crystal, symmetry, case, measured, method, remark, result
TiS, P-6m2, "+2% uniaxial strain along [0001], other dimensions held", -, GFN1-xTB (tight binding), -, lowest zone-center optical phonon frequency (negative if imaginary) 232.8 cm⁻¹
Sc2GaN3, "I4/mmm, No. 139", -3.6% uniaxial strain parallel to [001], -, DFT-PBE, -, lowest zone-center optical phonon frequency (negative if imaginary) -65.53 cm⁻¹
Ta2O5, C2/m, -, -, DFT-PBEsol, doubtful: it relaxed to a cell whose proportions differ from the given one's by over 8%, lowest zone-center optical phonon frequency (negative if imaginary) 92.45 cm⁻¹
Mg3Sb2P4, "P-43m, No. 215", +3.6% biaxial strain parallel to (001), -, MACE-MPA-0 (machine-learned potential), -, lowest zone-center optical phonon frequency (negative if imaginary) 87.60 cm⁻¹
Sr6N2BiAs, "Fm-3m, No. 225", at the lattice parameters of Sr6N2BiSb, -, PET-OMAD-S (machine-learned potential), -, lowest zone-center optical phonon frequency (negative if imaginary) -26.97 cm⁻¹
SnZn2S3, "I4/mmm, No. 139", -, -, PET-MAD-S 1.6 (machine-learned potential), -, lowest zone-center optical phonon frequency (negative if imaginary) -118.2 cm⁻¹
PbZrO3, "Amm2, No. 38", +1.5% biaxial strain parallel to (100), -, DFT-PBEsol, -, lowest zone-center optical phonon frequency (negative if imaginary) -61.13 cm⁻¹
GaAlN2, "R3m, No. 160", -0.75% uniaxial strain parallel to [11-20], "Al0.5Ga0.5N (alloy, P63mc): electronic permittivity 4.4 (film, in the basal plane, infrared ellipsometry)", DFT-PBEsol, -, lowest zone-center optical phonon frequency (negative if imaginary) 173.8 cm⁻¹; ⟨ε∞⟩ 5.170